| Compound | Symmetry | System | experiment | Theory | Remark | Result |
|---|---|---|---|---|---|---|
| monoclinic TeO2 | #5 | at 6 GPa | TeO2 (alpha-TeO2 (paratellurite), P41212) at ambient pressure: smallest direct gap = 3.79 eV (powder, diffuse reflectance spectroscopy) | HSE | - | computed lowest direct bandgap 4.117 eV |
| TiCu2Pd | P4/mmm | - | - | r²SCAN | - | DOS near EF (about ±0.4 eV) 0.937 states/eV per atom; spin polarization around the Fermi energy 35.11 %; largest normal-mode wavenumber at the simulation cell's Brillouin-zone center 247.1 cm⁻¹; highest spin moment of any atom 0.983 μB |
| InCrO2 | R-3m | - | - | PBEsol+DMFT | - | computed bandgap 0.0 eV |
| tetragonal BaLuO2Cl | #99 | - | - | GGA-PBEsol | - | V/N 22 Å³/atom |
| orthorhombic TaHfSi | #69 | on the lattice of TaNbSi | - | GGA-PBEsol | - | computed bandgap 0.0 eV |
| trigonal ScNi2P2 | #164 | - | - | vdW-DF-C09 | - | formation energy from the elements -0.9 eV per atom |
| RbKLiBi | P21/m | - | - | HISS | - | computed bandgap 1.0 eV |
| tetragonal VPd2Ag | #123 | - | - | LDA | - | DOS near EF (about ±0.2 eV) 0.908 states/eV per atom; ⟨vF⟩ 3.514 10⁵ m/s; G_Hill 71.73 GPa; isotropic Young's modulus in the Voigt–Reuss–Hill (VRH) scheme 191.9 GPa; c11 328.7 GPa; c12 109.4 GPa |
| cubic Zr4P3N | #221 | - | - | PET-OMAD-S (machine-learned potential) | - | bulk modulus 148 GPa |
| tetragonal Ru2FePd5 | #139 | - | - | GGA-PBEsol | not the ground state | lowest optical-branch frequency at the BZ center (negative for an imaginary mode) 118.7 cm⁻¹ |
| tetragonal Ba2HfSe4 | #139 | +1.5% biaxial strain in the (001) plane, other dimensions held | - | DD-RSH-CAM | - | computed lowest direct bandgap 1.667 eV |
| hexagonal ZrMoSe4 | #187 | - | - | GFN1-xTB (tight binding) | doubtful: it relaxed to a cell whose proportions differ from the given one's by over 8% | c33 67.06 GPa; c44 4.03 GPa; νH 0.344 |
| D1a Ni4W | - | - | - | GGA-PBEsol | without LO-TO splitting | maximum zone-center phonon frequency (no LO-TO splitting) 272 cm⁻¹ |
| monoclinic Sr6Ag3Al2Sn | #5 | - | - | r²SCAN | - | V/N 33 Å³/atom |
| orthorhombic Cs2SnBr2Cl2I2 | #69 | - | - | GGA-PBEsol | - | V/N 37 Å³/atom |
| cubic Ca3PBr3 | #221 | - | - | WC | - | V/N 28 Å³/atom |
| trigonal SnZr3STe7 | #156 | - | - | HISS+SOC | - | computed bandgap 0.0 eV |
| rhombohedral PbZnSe2 | #160 | - | - | rVV10 | - | hole conductivity effective mass (directional harmonic mean) 0.795 mₑ; G_Hill 14.15 GPa; isotropic Young's modulus in the Voigt–Reuss–Hill (VRH) scheme 37.92 GPa; c11 63.65 GPa; c12 30.43 GPa |
| orthorhombic AgHSe | #39 | +3% biaxial strain in the (100) plane, other dimensions held | - | HSE06+D3(BJ) | doubtful: it relaxed to a cell whose proportions differ from the given one's by over 8% | lowest optical-branch frequency at the BZ center (negative for an imaginary mode) 47.58 cm⁻¹ |
| monoclinic Ti2Au3 | #12 | - | - | GGA-PBEsol | - | computed bandgap 0.0 eV |
| monoclinic K2ZnCdSTe2 | #8 | - | - | r²SCAN | - | effective mass of electrons 0.34 mₑ |
| rhombohedral GaAlSe3 | #155 | - | - | GGA-PBEsol | - | V/N 21 Å³/atom |
| rhombohedral Ca2ZrPbO6 | #146 | - | - | SevenNet-0 (machine-learned potential) | - | V/N 14 Å³/atom |
| CSi3 | P-3m1 | - | - | GGA-PBEsol | - | DOS near EF (about ±0.2 eV) 0.210 states/eV per atom |